Computed values

## cubic Cl₃CsEu
r²SCAN results
theoretical electronic band gap: 1.12 eV
measured: Cl3CsEu (P4/mbm): optical gap 2.91 eV (powder, diffuse reflectance)

## AcS₃Y [Pnma]
HSE06 results
theoretical electronic band gap: 1.63 eV

## IrO₆Rh₂ [P2₁/c]
r²SCAN results
theoretical electronic band gap: 0.00 eV

## CuSSeY [P2₁/c]
HSE06 results
theoretical electronic band gap: 1.71 eV

## CuNaO₂ [C2/m]
HSE06 results
theoretical electronic band gap: 2.52 eV

## MgCrO4 [Cmcm]
HSE06 results
theoretical electronic band gap: 3.78 eV

## NaPH2 [P42/mnm]
HSE06 results
theoretical electronic band gap: 2.82 eV

## MnOs₄Ti₂V [I4/mmm]
r²SCAN results
theoretical electronic band gap: 0.00 eV